Calculated properties

tetragonal Mn₂FeAl (P4mm, tetragonal), double counting: fixed, kelvin: 600 by PBEsol+DMFT at 600 K with a fixed double counting, paramagnetic → charge gap of the paramagnetic DMFT solution 0.0 eV, largest screened local moment along one axis from paramagnetic DMFT 3.1 μB, largest DMFT instantaneous local moment m_inst along the spin quantisation axis 3.39 μB
monoclinic Li₅GeP₃ (C2/m, monoclinic) by r²SCAN+rVV10 → crystallographic density Dx 2.24 g/cc, energy relative to the most stable decomposition products -35 meV/atom, cohesive energy per atom 3.19 eV per atom [observed: Li5GeP3 (CaF2 type, Fm-3m): density 2.18 g/cm³ (X-ray)]
Sr2Sn (Pnma) by DFT (r2SCAN) → mean atomic volume 38.3 Å^3/atom [observed: volume 37.94 Å³/atom (diffraction)]
tetragonal Mn₂NiPtSb₂ (I4̄2d, tetragonal) by DFT (r2SCAN) → mean atomic volume 18.5 Å^3/atom